compound & symmetry & case & experiment & method & remark & result \\
\hline
wurtzite CdS & - & -1.6% biaxial strain in the (0001) plane & - & DFT-PBE & - & lowest zone-center optical phonon frequency (negative if imaginary) 42.99 cm-1 \\
NbMoS3Se & P3m1 & at 3 GPa & - & optB88-vdW & - & atomic volume 18.7 A^3/atom \\
Ba3HfZr2O9 & Cmmm & - & - & DFT-PBEsol & - & d_max from Hf to its first coordination shell 2.088 Å \\
Zr4Co7Ge6 & Im-3m & -0.8% biaxial strain in the (001) plane & - & DFT-PBEsol & - & N(E) within ~0.4 eV of EF 0.486 states/eV per atom; E(ε) − E(0) 1.891 meV/atom; mean in-plane stress (negative in compression) -2.779 GPa \\
TiIrCoNi & Pmmm & - & - & SevenNet-l3i5 (machine-learned potential) & - & E_f -0.48 eV/atom \\
SnGe3O8 & C2/m & - & - & HSEsol & - & calculated VBM–CBM gap 2.62 eV \\
MgTiGeO5 & Amm2 & +3% biaxial strain in the (100) plane & - & GLLB-SC & - & calculated VBM–CBM gap 4.48 eV \\
BaZrTi2O7 & Imma & - & - & SevenNet-0 (machine-learned potential) & without LO-TO splitting & top zone-centre optical mode 883 cm-1 \\
Sn2HfTiO6 & Fm-3m & - & - & SevenNet-0 (machine-learned potential) & - & atomic volume 13.2 A^3/atom \\
CaGaGeH & P3m1 & - & volume 17.90 Å³/atom (diffraction) & PET-OMAD-S (machine-learned potential) & - & atomic volume 16.9 A^3/atom \\
TmNi3Ga2 & P6/mmm & - & - & DFT-PBE & - & E_f -0.55 eV/atom \\
NaScO2 & I4_1/amd & at 6 GPa & NaScO2 (R-3m) at ambient pressure: volume 11.77 Å³/atom (diffraction) & DFT-PBEsol & - & atomic volume 10.7 A^3/atom \\
ZnGeN2 & R3m & - & - & SevenNet-0+D3(BJ) (machine-learned potential) & - & compression modulus 163 GPa \\
Ga4Al4NP7 & Cm & +1.2% shear strain between [001] and [010] & - & DFT-PBE & - & mean NN distance 2.264 Å; minimum first-shell distance around P 2.339 Å; d_max from P to its first coordination shell 2.482 Å \\
HfNbCN & R3m & - & - & rSCAN & - & N(E) within ~0.2 eV of EF 0.325 states/eV per atom; ⟨vF⟩ 6.696 10⁵ m/s \\
cubic K2SnBr6 & Fm-3m & - & K2SnBr6 (phase not stated): formation enthalpy -1218 kJ/mol, or -1.4026 eV/atom (298 K) & PW91 & doubtful: it includes the strain energy of another functional's geometry & E_f -1.29 eV/atom \\
B2NP & R3m & - & - & MS2 & - & harmonic mean of the directional hole effective masses 0.329 m₀ \\
YTaO4 & P-4m2 & at 4 GPa & YTaO4 (C2/c) at ambient pressure: band gap 5.0 eV (transmittance) & DFT-PBE & - & calculated minimum direct band gap 2.910 eV \\
trigonal Mg3As2 & - & - & Mg3As2 (Pn-3m): volume 22.70 Å³/atom (diffraction) & PBE+D3 & - & atomic volume 20.9 A^3/atom \\
gray As & R-3m & at 2 GPa, started as R-3m & - & PET-OMat-S (machine-learned potential) & doubtful: it includes the strain energy of another functional's geometry & enthalpy with the Cmce phase taken as zero -43.95 meV/atom \\
NbAl2 & P6/mmm & - & - & PET-MAD-S 1.6 (machine-learned potential) & - & elastic constant C44 82.57 GPa; Poisson's ratio from the Hill-averaged bulk and shear moduli 0.280; polycrystalline longitudinal sound velocity 6.902 km s⁻¹; isotropic aggregate VS 3.818 km s⁻¹; θD from elastic constants 501.9 K \\
Mn2STe & P-6m2 & - & - & PBE+D2 & - & highest spin magnetic moment among all atomic sites 3.889 μB \\
AgCu2Al & P3m1 & - & - & EAM (force field) & without LO-TO splitting & top zone-centre optical mode 254 cm-1 \\
B2 RhAl & - & at 3 GPa & - & DFT-r2SCAN & without LO-TO splitting & top zone-centre optical mode 300 cm-1 \\
LaBa2NbO6 & P4/mmm & - & - & SevenNet-l3i5 (machine-learned potential) & - & E_f -2.78 eV/atom \\
ScNbNi2 & Pm & +2.4% uniaxial strain along [100] & - & DFT-PBEsol & - & lattice parameter along the a axis 3.062 Å; b-axis lattice constant 4.051 Å; cell length c 5.025 Å; mass density 7.135 g cm⁻³; mean NN distance 2.580 Å; minimum first-shell distance around Sc 2.583 Å \\
Ga2PAs & Cm & +1.6% uniaxial strain along [001] & - & DFT-PBEsol & - & d_max from Ga to its first coordination shell 2.460 Å; mean transverse strain ε_trans -0.423 % \\
GeC & P6_3/mmc & - & - & DFT (LDA) & - & E_f 0.98 eV/atom \\
Si & I-43m & at 2 GPa & Si (phase not stated) at ambient pressure: smallest direct gap 3.4 eV (4.2 K, at Γ point) & PBE0@PBE & - & calculated minimum direct band gap 2.640 eV \\
α-AlF3 & - & +0.75% shear strain between [1-100] and [11-20] & - & DFT (LDA) & - & E(ε) − E(0) 0.170 meV/atom; tangential stress 0.588 GPa \\
Ca2TiVO6 & P4/mmm & - & - & DFT-r2SCAN & - & spin polarisation in the vicinity of the Fermi level 99.76 % \\
MoSeTe & - & ultrathin sheet & - & DFT-PBE & doubtful & N(E) within ~0.2 eV of EF 0.197 states/eV per atom \\